Computed values

- tetragonal BNH2 [P4_32_12], at 2 GPa: PET-MAD-S 1.6+D3(BJ) (machine-learned potential) V/N 8.2 Å^3/atom [expt.: BNH2 (P43212) at ambient pressure: volume 10.14 Å³/atom (diffraction)]
- pseudobrookite-type Al2TiO5, +2% uniaxial strain along [001]: DFT-HSE06 theoretical bandgap 4.76 eV
- rhombohedral Rh2Pt3Cu2 [R3m], at 4 GPa: DFT-PBEsol V/N 13.5 Å^3/atom
- tetragonal CdRuNi2C [P4/mmm], +4.5% uniaxial strain along [100], other dimensions held: DFT-r2SCAN mean distance to the closest neighbouring atom 2.137 Å, shortest Cd–X distance (X in the first shell) 2.778 Å, longest Cd–X distance (X = first-shell neighbor) 2.840 Å
- La2Pd4CuGa3 [P-4m2]: PET-OMat-S (machine-learned potential) modulus of rigidity (Hill average) 11.91 GPa, Hill-averaged Young's modulus 34.30 GPa, C11 114.7 GPa, C12 74.04 GPa, C13 90.95 GPa, C33 120.0 GPa
- NiAg [Pmma], spins alternating (010) planes: optB88-vdW magnetic moment 0.00 μ_B/atom
- V9Nb2 [C2/m]: PET-OMAD-S (machine-learned potential) (remark: without LO-TO splitting) highest Γ-point phonon frequency 241 cm^-1
- cubic Cu7Cd [Fm-3m]: DFT-HSE06 V/N 13.1 Å^3/atom
- orthorhombic Na2HgBr4 [Cmmm]: BEEF-vdW (remark: doubtful) hole effective mass (harmonic mean over directions) 1.926 m_e
- MnPd4Au [P-1]: DFT-PBEsol magnetic moment 0.00 μ_B/atom
- tetragonal Fe4Pd4Co5 [I4/m]: PET-OMat-S (machine-learned potential) V/N 12.7 Å^3/atom
- tetragonal La8As4Sb3P [I4/mmm], +1.5% uniaxial strain along [001]: PBE0 theoretical bandgap 0.48 eV
- rhombohedral Ti2CuAl2 [R3m], +2% uniaxial strain along [0001]: BEEF-vdW electronic density of states near the Fermi level (within about 0.2 eV) 0.877 states/eV per atom
- cubic IrPd3 [Pm-3m]: DFT-PBEsol longitudinal wave velocity of the polycrystalline aggregate 5.071 km s⁻¹, isotropic aggregate V_S 2.567 km s⁻¹, Debye temperature from elastic constants 352.4 K
- tetragonal Nb2Co2SiGe [P-4m2], +2.4% uniaxial strain along [001]: DFT-HSE06 V/N 14.8 Å^3/atom
- tetragonal Sc2OsAg [P4/mmm]: DFT-r2SCAN (remark: doubtful: it includes the strain energy of another functional's geometry) ΔH_f -0.48 eV per atom